DFT results

With DFT (PBEsol), we obtain for Sn2Si3 in C2/m a density of states within about 0.4 eV of the Fermi energy of 0.144 states/eV per atom.
With DFT-LDA, we obtain for a (110) slab of V2CN in P4/mmm, no. 123 (film thickness 4.1 Å) a density of states within about 0.2 eV of the Fermi energy of 0.923 states/eV per atom.
With DFT (PBEsol), we obtain for CrB-type ZrNi a volume per atom of 16.2 Å^3/atom. In experiments on it, the volume is 16.65 Å³/atom (diffraction).
With DFT (PBEsol), we obtain for SnHfSi2O8 in P-1, no. 2 an electron effective mass m* of 0.38 m_0.
Calculations on Li_Nb^{0} in lithium niobite (LiNbO2) (32-atom simulation cell) with r2SCAN meta-GGA yield a mean outward NN displacement Δr around the defect of 0.002 Å and a largest displacement magnitude among host-lattice atoms of 0.067 Å.
With r²SCAN0, we obtain for a (11-20) slab of ScAlO3 in R3c, no. 161 (film thickness 7.7 Å) a theoretical band gap Eg of 6.47 eV.
Calculations on a (11-20) slab of GaAlP2 in P3m1, no. 156 (film thickness 5.7 Å) with DFT (PBEsol) yield an E_vac − E_CBM of 4.63 eV.
Calculations on an ultrathin sheet of WSSe in R3m, no. 160 (3-layer) with DFT-LDA yield a theoretical band gap Eg of 0.55 eV. Measurements on WSSe (R3m) find an optical gap of 1.84 eV (film, 1 layer, photoluminescence band centre).